First-principles data

Compound, Space group, Case, experimental value, Functional, Remark, Result
Ba2LaRuO6, R-3, +1% strain applied along the [11-20] axis, "unstrained Ba2LaRuO6 (P-1): ordered moment 1.96 μB (powder, for Ru, neutron diffraction)", DFT-r2SCAN, not the ground state, maximum local spin moment 1.819 μ_B; elastic strain energy 0.417 meV/atom; uniaxial stress (tension positive) 1.052 GPa
CoPt5, P-62m, -, -, DFT-r2SCAN, -, maximum local spin moment 2.377 μ_B
Ba2IrNiO6, Fm-3m, -, -, TPSS, -, maximum local spin moment 1.679 μ_B
Ag2CrInO4, C2/m, -, -, DFT-r2SCAN, not the ground state, maximum local spin moment 2.628 μ_B